[DFT-r2SCAN] Au4AgIn (space group C2/m): a = 5.001 angstrom, b lattice parameter = 9.040 angstrom, c lattice constant = 4.990 angstrom, volumetric mass density = 15.47 g/cm³, mean nearest-neighbor separation = 2.909 angstrom, conventional-cell β = 105.9 °
[DFT-r2SCAN] Pb4S3Te (space group Amm2, #38): a = 4.319 angstrom, b lattice parameter = 12.25 angstrom, c lattice constant = 8.759 angstrom, volumetric mass density = 7.544 g/cm³, mean nearest-neighbor separation = 2.942 angstrom
[DFT-HSE06] lutetium aluminum nitride LuAl2N3 (space group Imm2, #44): a = 3.250 angstrom, b lattice parameter = 9.936 angstrom, c lattice constant = 4.554 angstrom, volumetric mass density = 6.119 g/cm³, mean nearest-neighbor separation = 1.936 angstrom
[DFT-r2SCAN] Al5P3As2 (space group R3m, #160), biaxial ε∥ = -2.4%, (0001) plane: a = 3.832 angstrom, c lattice constant = 48.69 angstrom, volumetric mass density = 3.038 g/cm³, mean nearest-neighbor separation = 2.364 angstrom, shortest As nearest-neighbour distance = 2.393 angstrom, d_max from As to its first coordination shell = 2.446 angstrom
[DFT-r2SCAN] Zr2NbCo2 (space group Immm), +3.6% biaxial strain in the (001) plane: a = 3.942 angstrom, b lattice parameter = 5.535 angstrom, c lattice constant = 8.016 angstrom, volumetric mass density = 7.467 g/cm³, mean nearest-neighbor separation = 2.600 angstrom, shortest Co nearest-neighbour distance = 2.454 angstrom
[DFT-r2SCAN] magnesium cadmium zinc selenide MgCdZn3Se5 (space group Imm2, #44): a = 4.097 angstrom, b lattice parameter = 4.097 angstrom, c lattice constant = 29.29 angstrom, volumetric mass density = 4.917 g/cm³, mean nearest-neighbor separation = 2.493 angstrom
[r2SCAN+D3(BJ)] indium gallium sulfide InGaS3 (space group Cmc21, #36): a = 3.762 angstrom, b lattice parameter = 19.23 angstrom, c lattice constant = 6.154 angstrom, volumetric mass density = 4.188 g/cm³, mean nearest-neighbor separation = 2.327 angstrom; vs experiment: a = 3.811, b = 19.06, c = 6.194 Å (on the paper's own axes)
[DFT-r2SCAN] MgVSi (space group P4/nmm), at 4 GPa: a = 3.754 angstrom, c lattice constant = 6.650 angstrom, volumetric mass density = 3.661 g/cm³, mean nearest-neighbor separation = 2.570 angstrom, average distance from the Si site to its 9 nearest neighbors = 2.625 angstrom
[DFT-r2SCAN] Cu-Zn-Sn compound Cu4ZnSn (space group F-43m, #216): a = 6.911 angstrom, volumetric mass density = 8.818 g/cm³, mean nearest-neighbor separation = 2.578 angstrom
[DFT-r2SCAN] beryllium telluride BeTe (space group P42/mnm, #136), +2% uniaxial deformation along [110]: a = 6.919 angstrom, c lattice constant = 4.004 angstrom, volumetric mass density = 4.736 g/cm³, mean nearest-neighbor separation = 2.432 angstrom, shortest Be nearest-neighbour distance = 2.427 angstrom, d_max from Be to its first coordination shell = 2.489 angstrom; vs experiment: unstrained BeTe (zincblende, F-43m): density = 5.1 g/cm³
[DFT-PBEsol] barium strontium arsenide BaSr8As6 (space group R-3, #148): a = 9.081 angstrom, c lattice constant = 20.22 angstrom, volumetric mass density = 4.442 g/cm³, mean nearest-neighbor separation = 3.127 angstrom
[r2SCAN+D3(BJ)] 2H-WS2 (space group P63/mmc, #194): a = 3.169 angstrom, c lattice constant = 12.39 angstrom, volumetric mass density = 7.640 g/cm³, mean nearest-neighbor separation = 2.405 angstrom, shortest S nearest-neighbour distance = 2.405 angstrom, d_max from S to its first coordination shell = 2.405 angstrom; vs experiment: a = 3.154, c = 12.362 Å (tungstenite), density = 7.7325 g/cm³ (molybdenite, 299 K, X-ray diffraction)
[DFT-r2SCAN] Zr-Pt-Pd-In compound ZrPtPdIn (space group F-43m, #216): a = 6.593 angstrom, volumetric mass density = 11.77 g/cm³, mean nearest-neighbor separation = 2.855 angstrom
[DFT-r2SCAN] calcium sulfide CaS3 (space group Aea2, #41), biaxial ε∥ = -2.25%, (001) plane: a = 6.570 angstrom, b lattice parameter = 7.614 angstrom, c lattice constant = 7.020 angstrom, volumetric mass density = 2.577 g/cm³, mean nearest-neighbor separation = 2.265 angstrom, shortest S nearest-neighbour distance = 2.072 angstrom
[DFT-r2SCAN] Ge3Si6C (space group Cm, #8), -3% uniaxial deformation along [001]: a = 12.43 angstrom, b lattice parameter = 3.776 angstrom, c lattice constant = 8.945 angstrom, volumetric mass density = 3.589 g/cm³, mean nearest-neighbor separation = 2.199 angstrom, shortest C nearest-neighbour distance = 1.986 angstrom
[DFT-r2SCAN] MgHg3S2Te2 (space group R3m), -2% biaxial strain in the (0001) plane: a = 4.314 angstrom, c lattice constant = 43.90 angstrom, volumetric mass density = 6.658 g/cm³, mean nearest-neighbor separation = 2.627 angstrom, shortest S nearest-neighbour distance = 2.521 angstrom, d_max from S to its first coordination shell = 2.613 angstrom